We ran r2SCAN+rVV10 on CeCsS2 (P63/mmc) and found that its volume per atom is 31.4 A^3/atom.
When InPTe4 (P-42c) is calculated with r2SCAN+rVV10, the average In Bader charge is 0.85 e, the average P Bader charge is -0.26 e and the average Te Bader charge is -0.15 e.
We ran r2SCAN on LaCe3Ac4N8 (R-3m) and found that its average La Bader charge is 1.78 e, its average Ce Bader charge is 1.87 e, its average Ac Bader charge is 1.82 e and its average N Bader charge is -1.84 e.
We ran r2SCAN on InScLu (P63/mmc) and found that its number of 5s electrons per indium atom in filled states is 1.2, its DOS-weighted average of E − EF over occupied In 5s states is -5.96 eV, its number of 5p electrons per indium atom in filled states is 2.7 and its DOS-weighted average of E − EF over occupied In 5p states is -1.98 eV.
We ran HSE06 on PrRbS2 (R-3m) (remark: 4f levels left out) and found that its calculated direct band gap is 3.58 eV.
We ran r2SCAN on Co4RhPt3 (C2/m) and found that its ħω_p is 5.47 eV, its root-mean-square Fermi velocity is 4.71 ×10⁵ m/s, its bulk resistivity × electron mean free path is 9.35 ×10⁻¹⁶ Ω m², its lowest free-carrier plasma energy is 4.11 eV, its largest intraband plasma frequency is 6.65 eV and its ρλ product along the best axis is 5.99 ×10⁻¹⁶ Ω m².
We ran r2SCAN on SrBi2O6Te (R3) and found that its formation energy per atom is -1.59 eV atom⁻¹.
We ran r2SCAN+rVV10 on SrFeP (P4/nmm) and found that its 4d-projected local density of states at the Fermi level per eV per strontium atom is 0.46, its 3d-projected local density of states at the Fermi level per eV per iron atom is 0.67 and its 3p-projected local density of states at the Fermi level per eV per phosphorus atom is 0.098.
When Ni2NaRb3Cl9 (P-3m1) is calculated with r2SCAN+U+rVV10, the nearest-neighbour Ni–Cl distance is 2.31 Å, the nearest-neighbour Na–Cl distance is 2.65 Å and the nearest-neighbour Rb–Cl distance is 3.44 Å.
We ran r2SCAN+rVV10 on Sn2K2RbCl7 (Imm2) and found that its calculated VBM–CBM gap is 2.57 eV.
We ran r2SCAN on AlCr2B2 MAB phase and found that its magnitude of e²qQ/h at the Al site is 2.67 MHz, its position of the highest-frequency peak in the aluminum NQR spectrum is 0.776 MHz, its B-site Vzz is 0.41 ×10²¹ V/m², its quadrupole asymmetry parameter for boron is 0.47, its magnitude of e²qQ/h at the B site is 0.402 MHz and its position of the highest-frequency peak in the boron NQR spectrum is 0.208 MHz.
We ran r2SCAN on Na2Cu2MnS4 (C2/m) and found that its density of states at the Fermi energy is 0.44 per eV per atom.
When chromium aluminum carbide (R3m) is calculated with r2SCAN, the shear modulus is 130 GPa, the elastic modulus (E) is 311 GPa, the Poisson's coefficient ν is 0.19, the ρ_calc is 5.28 g/cm³, the B is 169 GPa and the universal anisotropy index A^U is 0.04. As measured, Cr2AlC (P63/mmc) has a shear modulus of 121 GPa (ceramic), a Young's modulus of 285 GPa (ceramic), a Poisson's ratio of 0.2, a density of 5.24 g/cm³ (theoretical density from lattice parameters) and a bulk modulus of 138 GPa (polycrystal, ultrasonic speeds of sound).
We ran r2SCAN on calcium copper oxychloride (I4/mmm) and found that its 11 component of the elastic stiffness tensor in Voigt notation is 183 GPa, its 12 component of the elastic stiffness tensor in Voigt notation is 71.9 GPa, its 13 component of the elastic stiffness tensor in Voigt notation is 33.2 GPa, its 33 component of the elastic stiffness tensor in Voigt notation is 38.1 GPa, its 44 component of the elastic stiffness tensor in Voigt notation is 29.2 GPa and its 66 component of the elastic stiffness tensor in Voigt notation is 67.8 GPa.
When Ir4ZrY3 (P4/mmm) is calculated with r2SCAN, the shear modulus is 49.5 GPa, the elastic modulus (E) is 134 GPa, the Poisson's coefficient ν is 0.35, the ρ_calc is 12 g/cm³, the B is 150 GPa and the universal anisotropy index A^U is 0.17.
We ran r2SCAN on Os7U4Ge6 (Im-3m) and found that its nearest-neighbour Os–Ge distance is 2.59 Å and its nearest-neighbour U–Os distance is 2.95 Å.